Calculated properties

With DFT-HSE06, we obtain for Cs$_{2}$CdSn$_{4}$ (Imm2, No. 44) a computed least direct gap of 1.43 eV.
Calculations on B20 PdAl with PBEsol with the coupling to phonons yield a Sommerfeld coefficient γ of 1.42 mJ/(mol K²).
Calculations on Th$_{2}$Zr$_{3}$B$_{10}$ (P6/mmm, No. 191) with DFT-r2SCAN yield a volume of 11.5 Å³ per atom.
With DFT-r2SCAN, we obtain for Ti$_{2}$SnC MAX phase (P6$_{3}$/mmc, No. 194) a net magnetic moment of 0.00 μB per atom.
With r²SCAN+rVV10, we obtain for BaHg$_{2}$In$_{6}$ (P4/mmm, No. 123) a volume of 27.3 Å³ per atom.
With r²SCAN+rVV10, we obtain for TlCrSnS4 (P2/m) a net magnetic moment of 0.00 μB per atom.
Calculations on ZrNbRh6 (P63/mmc) with DFT-r2SCAN yield a density of 11.25 g/cm³, an energy above competing phases of 13 meV/atom, a cohesive energy of 6.24 eV/atom and a states at Fermi level of 0.71 per eV per atom.
With r²SCAN+rVV10, we obtain for Cd$_{5}$In$_{2}$Te$_{8}$ (I-4m2, No. 119) a net magnetic moment of 0.00 μB per atom.
With DFT-HSE06, we obtain for As$_{8}$O$_{4}$ (I-42m, No. 121) a computed least direct gap of 1.86 eV.
Calculations on ICl (Aem2, No. 39) with r²SCAN+rVV10 yield a computed band gap of 1.63 eV.
With DFT-r2SCAN, we obtain for Zr$_{4}$TiNb$_{5}$Al$_{2}$ (Pm, No. 6) a volume of 19.5 Å³ per atom.
With r²SCAN+D4, we obtain for tetragonal scheelite BiVO$_{4}$ (I4$_{1}$/a, No. 88) a net magnetic moment of 0.00 μB per atom.
Calculations on MgPd$_{2}$Sn (Fm-3m, No. 225) with DFT-r2SCAN yield a least plasma energy over polarisations of 7.57 eV, a share of sunlight that a flat surface absorbs of 29 %, a plasmonic quality −ε1/ε2 at 633 nm of 2.34, a reflectance at 633 nm of 74 %, a transmittance of daylight through a film 10 nm thick of 74 % and a contrast of the reflectance between polarisations at 633 nm of 0 points.
Calculations on TlBaI$_{3}$ (P4/nmm, No. 129) with r²SCAN+rVV10 yield a static dielectric constant of 12.5.
With DFT-HSE06, we obtain for KNa2Bi (Fm-3m) a computed least direct gap of 0.46 eV.
Calculations on BaTi$_{2}$O$_{5}$ (C2/m, No. 12) with DFT-HSE06 yield a computed band gap of 3.38 eV. In the lab, BaTi2O5 (C2) shows a band gap of 3.4 eV (single crystal, optical absorption edge).
Calculations on BiSb (I4mm) with DFT-r2SCAN yield a share of sunlight that a flat surface absorbs of 18 %, a plasmonic quality −ε1/ε2 at 633 nm of 1.88, a reflectance at 633 nm of 81 % and a contrast of the reflectance between polarisations at 633 nm of 44 points.
With DFT-r2SCAN, we obtain for Na$_{4}$AuPbSb (R3m, No. 160) a net magnetic moment of 0.00 μB per atom.
Calculations on Ti$_{6}$C$_{3}$O$_{4}$ (R-3m, No. 166) (wavelength: 633, thickness: 10) with r²SCAN+rVV10, from the optical spectrum yield a plasma energy of the free electrons of 3.79 eV.
With r²SCAN+rVV10, we obtain for NaMgBi (Cmc21) a density of 5.16 g/cm³, an energy above competing phases of 40 meV/atom and a cohesive energy of 2.31 eV/atom.
Calculations on GaSeCl (Pca2$_{1}$, No. 29) with DFT-r2SCAN yield a mean electron effective mass of 0.44 electron masses.
Calculations on UO$_{2}$(SO$_{4}$) (P4$_{2}$/m, No. 84) with DFT-r2SCAN yield a net magnetic moment of 0.00 μB per atom.
Calculations on ZnGeI$_{2}$F$_{2}$ (C2, No. 5) with DFT-HSE06 yield a computed least direct gap of 3.93 eV.
With DFT-PBEsol, we obtain for Ho$_{2}$MgSi$_{2}$ (P4/mbm, No. 127) an energy to lift an f electron into the empty bands, in the Hubbard-I limit of 5.2 eV.
Calculations on ScZn$_{12}$ (I4/mmm, No. 139) with r²SCAN+rVV10 yield a spin polarisation of the current, negative for the minority spin of 0.0 %, a root-mean-square Fermi velocity of 10.16 10⁵ m/s, a lowest plasma frequency of any direction of 5.08 eV, a resistivity times mean free path of 15.5 10⁻¹⁶ Ω m², a resistivity times mean free path, along the best axis of 10.9 10⁻¹⁶ Ω m² and a resistivity times mean free path, along the worst axis of 19.8 10⁻¹⁶ Ω m².
Calculations on ZrCoSn (P-62m, No. 189) with DFT-r2SCAN yield a density of 8.44 g/cm³, an energy above competing phases of 20 meV/atom, a cohesive energy of 5.00 eV/atom and a states at Fermi level of 0.22 per eV per atom.
Calculations on Sr2MgWO6 (I4/m) with DFT-r2SCAN yield a density of 6.44 g/cm³, an energy above competing phases of -55 meV/atom and a cohesive energy of 6.05 eV/atom.
Calculations on K2NiFeO4 (I-4) with r²SCAN+U yield a formation energy of -1.50 eV per atom.
With DFT-HSE06, we obtain for TiIrP (F-43m, No. 216) a computed least direct gap of 2.22 eV.
Calculations on rutile PdO$_{2}$ with DFT-r2SCAN yield a volume of 10.7 Å³ per atom.
With r²SCAN+rVV10, we obtain for Cs2NiAs2 (Cmcm) a density of 5.05 g/cm³ and a cohesive energy of 3.08 eV/atom.
With r²SCAN+rVV10, we obtain for AuScS2 (R-3m) a density of 5.68 g/cm³, an energy above competing phases of 36 meV/atom and a cohesive energy of 4.91 eV/atom.